- RuAg (P4/mmm, no. 123): GGA-PBEsol formation enthalpy 0.7 eV atom⁻¹
- AlCu$_{2}$InO$_{4}$ (P-3m1, no. 164): GW (G₀W₀@PBE) calculated bandgap 1.8 eV
- antifluorite lithium telluride, at 4 gigapascals: GGA-PBEsol unit-cell edge length a 6.202 Å, volumetric mass density 3.939 g/cm^3, nearest-neighbor distance averaged over all atoms 2.686 Å, smallest first-neighbour distance of lithium 2.686 Å, first-shell Li bond distance (max.) 2.686 Å, (V − V$_{0}$)/V$_{0}$ -10.97 %; vs measured: Li2Te (cF12, Fm-3m) at ambient pressure: a = 6.51 Å; Li2Te (fluorite, Fm-3m) at ambient pressure: density 3.39 g/cm³ (X-ray)
- Ca$_{3}$SnCl$_{8}$ (P3m1, no. 156): vdW-DF-cx orientationally averaged effective hole mass (harmonic average) 4.193 m0
- In6NP3Sb2 (P3m1), -0.8% uniaxial strain along [1-100]: GGA-PBE calculated bandgap 0.0 eV
- Sr$_{2}$TiSnO$_{6}$ (P4/mmm, no. 123): r²SCAN (remark: doubtful: it includes the strain energy of another functional's geometry) formation enthalpy -3.0 eV atom⁻¹
- HfGeSiO$_{6}$ (P2, no. 3): r²SCAN electron effective mass m* 0.61 m0
- W$_{5}$Mo$_{2}$N$_{7}$ (P-6m2, no. 187), at 4 gigapascals: GGA-PBEsol DOS near E$_{F}$ (about ±0.4 eV) 0.513 states/eV per atom
- MgSnN$_{2}$ (magnesium tin nitride) (I-42d, no. 122): GGA-PBE K$_{0}$ 121 GPa
- Sr$_{2}$ZrHfO$_{6}$ (Amm2, no. 38): GGA-PBE electron effective mass m* 0.59 m0
- In$_{3}$I$_{2}$Br (P-6m2, no. 187): GGA-PBE atomic volume 41 A^3/atom
- YGa$_{3}$N$_{4}$ (Cmmm, no. 65), lattice fixed to that of YAl$_{3}$N$_{4}$: GGA-PBE nearest-neighbor distance averaged over all atoms 2.104 Å, average distance from the Ga site to its 6 nearest neighbors 2.137 Å
- Na$_{4}$BrCl$_{3}$ (Pm-3m, no. 221), +1.5% equibiaxial strain in (001): revPBE+D3(BJ) atomic volume 23 A^3/atom
- ZrSiO4 (F-43m), -0.5% biaxial strain in the (110) plane: rigid-ion Morse (force field) (remark: without LO-TO splitting) highest-frequency Γ mode without LO–TO splitting 1080 cm-1; vs measured: unstrained ZrSiO4 (zircon, tetragonal, I41/amd): highest zone-centre phonon 1008 cm⁻¹ (Raman spectroscopy)
- wurtzite InN (P63mc): PBE+D3(BJ) K$_{0}$ 131 GPa; vs measured: bulk modulus 125.5 GPa (wurtzite, fitted with unusually high pressure derivative 12.7, angle-dispersive X-ray diffraction)
- Al$_{2}$S$_{3}$ (aluminum sulfide) (R-3c, no. 167): GGA-PBE volumetric mass density 2.842 g/cm^3, nearest-neighbor distance averaged over all atoms 2.392 Å, unit-cell edge length a 6.076 Å, lattice parameter c 16.46 Å, average distance from the Al site to its 6 nearest neighbors 2.430 Å; vs measured: density 2.36 g/cm³ (γ)
- Pb$_{6}$HgZnSe$_{8}$ (P2/m, no. 10): GFN1-xTB (tight binding) atomic volume 25 A^3/atom
- Mg$_{4}$MnO$_{5}$ (R-3m, no. 166), -1.6% uniaxial strain parallel to [0001]: rigid-ion Morse (force field) atomic volume 10 A^3/atom
- ZnHgSeTe (P3m1, no. 156): PET-OMat-S (machine-learned potential) (remark: without LO-TO splitting) highest-frequency Γ mode without LO–TO splitting 162 cm-1
- CrPS$_{4}$ (chromium thiophosphate), ultrathin sheet, in-plane strain: -0.5%, biaxial: GGA-PBEsol largest on-site spin moment 2.601 μ_B, energy difference ΔE with respect to the unstrained lattice 0.536 meV per atom, average in-plane stress σ$_{2D}$ (+ tensile, − compressive) -0.370 N/m
- Na$_{2}$H$_{3}$CO$_{4}$F (P2$_{1}$/m, no. 11), -1% equibiaxial strain in (010): mBJ calculated minimum direct band gap 8.527 eV
- Mg$_{3}$Al$_{4}$ (C2/m, no. 12): DFT-LDA DOS at the Fermi level 0.387 states/eV per atom
- ZnSe (zinc selenide) (P6$_{3}$mc, no. 186), lattice fixed to that of ZnS: HSE06@PBE calculated bandgap 3.1 eV; vs measured: unstrained ZnSe (wurtzite, P63mc): band gap 2.8 eV (300 K, direct)
- SiGe (I-4m2): PET-OMat-S (machine-learned potential) (remark: without LO-TO splitting) highest-frequency Γ mode without LO–TO splitting 242 cm-1; vs measured: Si0.5Ge0.5 (diamond-type random alloy, Fd-3m): highest zone-centre phonon 490 cm⁻¹ (film, 300 K, Raman scattering)